NaPN2 [Fd-3m] / PET-OMat-S (machine-learned potential) / lowest optical phonon at the zone centre (negative if imaginary) -318.6 cm⁻¹
1T-CrTe2 [P-3m1] / LDA (VWN) / net magnetic moment 0.81 μB/atom; vs lab value: saturation moment per atom = 0.5667 μB
Hf4Mg2CN [#164] / r2SCAN / resistivity from phonons at 300 K (in the basal plane) 17.35 μΩ cm / resistivity from phonons at 300 K (along c) 69.27 μΩ cm / electron-phonon coupling constant λ 0.302 / electrons' mean free path at 300 K 7.771 nm
Ba2P [#139], on the lattice of Ba2As / HSE06 (remark: without LO-TO splitting) / highest zone-center phonon frequency 198 cm-1
La2SrSnO6 [R-3] / HSEsol / calculated band gap 5.23 eV
ordered Hf0.5Ti0.5Au [#99], -2.25% biaxial strain in the (001) plane / HSE06 / density of states within about 0.2 eV of the Fermi level 0.380 states/eV per atom / mean Fermi velocity 5.774 10⁵ m/s / energy relative to the unstrained cell 12.19 meV/atom / mean in-plane stress, positive in tension -4.679 GPa
NiAuPb2 [P-3m1], -3.6% biaxial strain in the (10-10) plane / SCAN / density of states within about 0.2 eV of the Fermi level 0.463 states/eV per atom / mean Fermi velocity 8.181 10⁵ m/s
ruthenium dinitride [#58], +4.5% uniaxial strain along [001] / r²SCAN-L / volume 9.4 Å³/atom